Q: What does SevenNet-l3i5 (machine-learned potential) give for ordered Si₀.₅Ge₀.₅ (R3̄m) ((0001) plane strained biaxially by -2%) (remark: without LO-TO splitting)?
A: The highest optical phonon frequency at Γ is 468 cm^-1.
Measurements on Si0.5Ge0.5 (diamond-type random alloy, Fd-3m) find a highest zone-centre phonon of 490 cm⁻¹ (film, 300 K, Raman scattering).